crystal & space group & case & functional & remark & result & experiment \\
\hline
SbNS2Cl6 & Immm & 1.5 GPa & PBEsol+D3 & without LO-TO splitting & highest zone-center phonon frequency 1519 cm⁻¹ & - \\
Ti3LiAl2 & Cmmm & - & r²SCAN+SOC & - & volume 16.1 Å³ per atom & - \\
YCuAl2 & Cmcm & - & SevenNet-l3i5 (machine-learned potential) & doubtful: it relaxed to a cell whose proportions differ from the given one's by over 8% & lowest optical phonon at the zone centre (negative if imaginary) 91.37 cm⁻¹ & - \\
Ba2SH2 & P-3m1 & 6 GPa & r2SCAN & - & lattice constant a 4.311 Å; lattice constant c 7.065 Å; density 4.509 g/cm³; mean distance to the nearest neighbour 2.686 Å; shortest distance from Ba to its first shell of neighbours 2.588 Å; longest distance from Ba to its first shell of neighbours 2.632 Å & - \\
Pt2B & P63/mmc & - & HSE06 & - & formation energy -0.27 eV per atom & - \\
FrCsAgInCl6 & F-43m & - & PBEsol+SOC & - & volume 28.2 Å³ per atom & - \\
titanium(IV) nitride & Pnma & - & r2SCAN & - & formation energy -1.59 eV per atom & - \\
FrCsTiCl6 & F-43m & - & HSE06 & - & formation energy -1.99 eV per atom & - \\
In4Al3P6As & Cm & - & PBEsol & without LO-TO splitting & highest zone-center phonon frequency 429 cm⁻¹ & - \\
LuCoC2 & Amm2 & +1.5% shear strain between [001] and [010] & PBEsol & - & calculated band gap 0.00 eV & unstrained LuCoC2 (Amm2): band gap 0 eV (a metal, no gap) \\
KCoSe2 & R3m & - & PET-OMat-S (machine-learned potential) & - & elastic constant C44 22.64 GPa; Poisson's ratio (Hill average) 0.263; longitudinal speed of sound in a polycrystal 4.223 km/s; transverse speed of sound in a polycrystal 2.395 km/s; elastic Debye temperature 283.7 K & - \\
BaMg4GeSi2 & P4/mmm & - & optB88-vdW & - & formation energy -0.32 eV per atom & - \\
CaAl3Au4 & P4/mmm & - & HSE06 & - & volume 17.9 Å³ per atom & - \\
ilmenite-type ZnTiO3 & R-3 & +2.25% uniaxial strain along [0001] & r2SCAN & - & lowest optical phonon at the zone centre (negative if imaginary) 130.7 cm⁻¹; mean electronic relative permittivity 5.276; long-wavelength refractive index (mean over directions) 2.297; birefringence (extraordinary less ordinary index) -0.204 & - \\
Y3Ru2Cd & P4/mmm & - & GAM & - & calculated band gap 0.00 eV & - \\
Rb4TlF5 & I4 & - & HSE06 & - & calculated smallest direct gap 5.905 eV & - \\
3R-tungsten diselenide & - & - & LDA & - & energy relative to the trigonal prismatic (2H) structure 2.68 meV/atom & - \\
CdGeTeO6 & P312 & - & DD-RSH-CAM & - & calculated smallest direct gap 6.061 eV & - \\
strontium plumbate & R-3 & - & r2SCAN & - & calculated smallest direct gap 2.160 eV & SrPbO3 (Pnma): band gap 1.76 eV (optical) \\
Bi2ScAlO6 & R3 & (0001)-plane biaxial strain: +0.75% & HSE06 & - & calculated band gap 4.15 eV & - \\
RbKSb2S4 & C2 & - & TASK & - & calculated band gap 2.77 eV & - \\
LuSc2InN4 & Pmmm & - & r2SCAN & - & hole mass (harmonic mean over directions) 0.549 m_e & - \\
Nb2NiSi2 & Immm & - & PBEsol & without LO-TO splitting & highest zone-center phonon frequency 489 cm⁻¹ & - \\
Cs2Rb2OIBr & I4mm & - & r2SCAN & - & volume 41.4 Å³ per atom & - \\